DFT results

- rhombohedral Li2Sr6SbAsO12 [R-3]: DFT-PBEsol bulk elastic modulus 102 GPa
- HfTiC2 [P4/mmm]: PET-MAD-S 1.6 (machine-learned potential) bulk elastic modulus 222 GPa
- rhombohedral Sn3PtSe8 [R-3m]: PET-OMat-S (machine-learned potential) bulk elastic modulus 31 GPa
- orthorhombic ordered Ta0.25Nb0.75Ru [Cmmm]: PET-MAD-S 1.6 (machine-learned potential) bulk elastic modulus 205 GPa
- monoclinic ordered Sb2Te2.5Se0.5 [Pm]: PET-OMAD-S+D3(BJ) (machine-learned potential) bulk elastic modulus 48 GPa
- rhombohedral MnBi2Se2Te2 [R-3m]: PET-OMat-S+D3(BJ) (machine-learned potential) bulk elastic modulus 36 GPa
- α-germanium: GFN1-xTB (tight binding) bulk elastic modulus 69 GPa [observed: bulk modulus 75 GPa (diamond, single crystal, adiabatic)]
- cubic ordered Zn0.75Cd0.25O [P-43m]: WC bulk elastic modulus 158 GPa
- SiCO4 [P1]: MACE-MPA-0 (machine-learned potential) bulk elastic modulus 61 GPa
- Al6N4AsP [Cm]: MACE-MPA-0 (machine-learned potential) bulk elastic modulus 145 GPa
- B2 MgAu [Pm-3m]: SevenNet-l3i5 (machine-learned potential) bulk elastic modulus 85 GPa
- cubic ordered Zn0.25Cd0.75O [P-43m]: MACE-MPA-0 (machine-learned potential) bulk elastic modulus 99 GPa
- Sc6In2CN [Fm-3m]: DFT (r2SCAN) bulk elastic modulus 109 GPa
- monoclinic CoPdSi2 [P21]: MACE-MPA-0 (machine-learned potential) bulk elastic modulus 197 GPa
- Cs2PbCdBrCl5 [Pmmm]: SevenNet-0 (machine-learned potential) bulk elastic modulus 24 GPa
- TaVCN [Cm]: MACE-MPA-0 (machine-learned potential) bulk elastic modulus 301 GPa
- orthorhombic ordered Sr0.5Ca0.5H2 [Pmc21]: PET-MAD-S 1.6 (machine-learned potential) bulk elastic modulus 42 GPa
- LuHf2Zr [P-6m2]: MACE-MPA-0 (machine-learned potential) bulk elastic modulus 79 GPa
- monoclinic La2GeI2 [C2/m]: r2SCAN+rVV10 bulk elastic modulus 24 GPa
- AlIn2Ga9N12 [Cm]: GFN1-xTB (tight binding) bulk elastic modulus 94 GPa
- rhombohedral InAl4P3As2 [R3m]: DFT-PBE bulk elastic modulus 71 GPa
- cubic Na3AuO [Pm-3m]: MACE-MPA-0 (machine-learned potential) bulk elastic modulus 35 GPa
- hexagonal TaV5N6 [P-62m]: PET-OMAD-S (machine-learned potential) bulk elastic modulus 313 GPa
- rock-salt SrS [Fm-3m]: DFT-PBEsol bulk elastic modulus 53 GPa [observed: bulk modulus 58 GPa (powder)]